Computed values

According to PBE+D3(BJ), BiNbSe₂Te₂ (P-6m2, #187) has a lattice parameter along the a axis of 3.511 Å, a lattice constant c of 14.07 Å, a mass per unit volume of 7.907 g/cm3 and a mean nearest-neighbour distance of 2.894 Å.

According to GW (G0W0 from PBEsol), zinc oxide (ZnO) (+2.4% [0001] uniaxial strain, lateral dimensions fixed) has a calculated lowest direct bandgap of 1.747 eV. In experiments on unstrained ZnO (hexagonal, P63mc), the band gap is 3.3 eV.

At the GW (G0W0 from PBE) level, Al2PAs (R3m) (+1.5% biaxial strain in the (0001) plane) shows a calculated lowest direct bandgap of 2.812 eV.

At the DFT-PBEsol level, CGeSi₄ (Imm2, #44) (+1.5% [100] uniaxial strain) shows a calculated band-gap energy of 0.00 eV.

According to MACE-MPA-0 (machine-learned potential), Re₂MoO₉ (P-3m1, #164) has a mean atomic volume of 13.9 Å³ per atom.

At the DFT-PBEsol level, SnSi5Ge6 (Cm) (+1% uniaxial strain along [010], other dimensions held) shows a mean nearest-neighbour distance of 2.419 Å, a smallest first-neighbour distance of silicon of 2.380 Å and a longest Si bond length in the first coordination shell of 2.449 Å.

At the revTPSS level, Ta3NbC4 (Pmmm) (remark: doubtful: it includes the strain energy of another functional's geometry) shows an E_f of -0.70 eV per atom.

At the SevenNet-0 (machine-learned potential) level, NbZr₂O₆ (Immm, #71) shows an E_f of -2.96 eV per atom.

At the DFT-r2SCAN level, Rb₁₂IClBr₁₀ (C2/m, #12) (pressure: 3 GPa) shows a CBM effective mass of 0.31 m₀.

According to DFT-PBE, empressite (AgTe) ((001) in-plane biaxial strain of -1.2%) has a mean atomic volume of 27.1 Å³ per atom. Measurements on unstrained AgTe (Pnma) find a volume of 25.74 Å³/atom (diffraction).

According to HSE06@PBE, Cd₃SSeTe (Imm2, #44) ((001) in-plane biaxial strain of +1%) has a calculated lowest direct bandgap of 1.175 eV.

According to DFT (LDA), KTlCl₂ (P-3m1, #164) has a m_h* (harmonic average over directions) of 0.985 m₀, a G_Hill of 8.71 GPa, a Young's modulus E in the Hill approximation of 23.51 GPa, a C11 of 30.32 GPa and a C12 of 21.91 GPa.

At the DFT (LDA) level, Pd₃Au₃Sn₂ (R-3m, #166) shows a DOS near E_F (about ±0.2 eV) of 0.392 states/eV per atom.

According to DFT-PBEsol, Hf₂ZrTiSe₈ (I-42m, #121) has a calculated band-gap energy of 0.25 eV.

At the DFT-PBEsol level, Ru₂CoPdSi₈ (R3m, #160) (pressure: 6 GPa) shows a relative volume change of -3.190 %.

According to DFT-r2SCAN, Sr₂ZrTiO₆ (I4/m, #87) (remark: doubtful) has a CBM effective mass of 0.78 m₀.